First-principles data

## AgZn₂AlSeS₃ [Cm]
PET-MAD-S 1.6 (machine-learned potential) results
V/N: 21.2 Å³/atom

## BaAgBi [P6̄m2]
r2SCAN results
V/N: 33.9 Å³/atom
observed: BaAgBi (P63/mmc): volume 32.17 Å³/atom (293 K, diffraction)

## MgTaPt₂ [P4/mmm]
OFR2 results
V/N: 15.6 Å³/atom

## Ge₆SiC [R3m]
PBEsol results
V/N: 19.6 Å³/atom

## MgHf₃O₄ [Pm3̄m]
WC results
V/N: 11.4 Å³/atom

## LaTaO₄ [I4₁/a], +1.2% biaxial strain parallel to (001)
r2SCANh+SOC results
V/N: 14.3 Å³/atom
observed: unstrained LaTaO4 (Cmc21): volume 13.70 Å³/atom (diffraction)

## HfS [P6₃mc]
LDA results
V/N: 19.5 Å³/atom

## ordered Mg₀.₇₅Zn₀.₂₅Se₀.₂₅Te₀.₇₅ [R3m]
PBEsol results
V/N: 30.1 Å³/atom